DFT results

## B1 SrO, at a pressure of 8 GPa
DFT-PBEsol results
remark: without LO-TO splitting
top optical phonon: 250 cm-1
measured: SrO (Fm-3m) at ambient pressure: highest zone-centre phonon 224.2 cm⁻¹ (TO mode)

## MnCr2Se4 (P-1), -1% biaxial strain in the (001) plane
PET-OMat-S (machine-learned potential) results
remark: doubtful
highest zone-centre vibration of the computed cell: 264.3 cm⁻¹
energy relative to the unstrained cell: 1.338 meV/atom
mean in-plane stress, positive in tension: -1.050 GPa

## MnFe2Al3 (P4/mmm), at a pressure of 8 GPa
DFT-PBEsol results
lowest optical phonon at the zone centre (negative if imaginary): 184.7 cm⁻¹

## Ta2Se (P4/nmm), (001) biaxial strain, ε = +3%
HSE06+D3(BJ) results
lowest optical phonon at the zone centre (negative if imaginary): 56.38 cm⁻¹